DFT results

Compound; Space group; Case; Theory; Remark; Result; lab value
HfSnS2Se2; -; sheet; GGA-PBE; -; energy of formation -0.84 eV/atom; -
Rb2Mn2CoO4; C2/c; -; PBE+U; -; energy of formation -1.64 eV/atom; -
GeZrO4; P21/m; uniaxial [010] strain of +2%, laterally clamped; TPSS; -; computed band gap 3.82 eV; -
Ga2PSb; P-4m2; -; MACE-MPA-0 (machine-learned potential); -; energy of formation -0.25 eV/atom; -
SnCdO2; P4mm; external pressure of 1 GPa; rev-vdW-DF2; -; change in volume -2.574 %; -
Zr3Si3C4Ge2; P3m1; -; DFT-LDA; -; density of states within about 0.4 eV of the Fermi level 0.320 states/eV per atom; -
HfZr4N5; R-3m; [0001] axis strained uniaxially by +1.5%; GGA-PBE; doubtful; energy relative to the unstrained cell 2.458 meV/atom; -
MnTe; P63/mmc; +0.5% biaxial strain in the (11-20) plane; MACE-MPA-0 (machine-learned potential); -; volume 24.1 Å³/atom; unstrained MnTe (Fm-3m): volume = 26.73 Å³/atom (diffraction)
AlBAs2; I212121; -3% uniaxial strain along [001]; r²SCAN; -; mean electron mass 0.36 m_e; -
TaNb3N4; P-6m2; +1.5% biaxial strain in the (0001) plane; PET-OMAD-S (machine-learned potential); -; volume 10.9 Å³/atom; -
antifluorite Ag2Te; Fm-3m; -; PET-OMat-S (machine-learned potential); -; "elastic constant C11 48.18 GPa; elastic constant C12 49.32 GPa; elastic constant C44 -4.16 GPa"; -
TiN; Fm-3m; on the lattice of HfN; MACE-MPA-0 (machine-learned potential); -; "longitudinal speed of sound in a polycrystal 7.191 km/s; transverse speed of sound in a polycrystal 4.331 km/s; elastic Debye temperature 629.0 K"; "unstrained TiN (B1, Fm-3m): Debye temperature = 636 K (calorimetric, computed per mole of metal atoms only, low-temperature specific heat); unstrained TiN (Fm-3m): longitudinal speed of sound = 9.4 km/s (Brillouin scattering), transverse speed of sound = 5.72 km/s (Brillouin scattering)"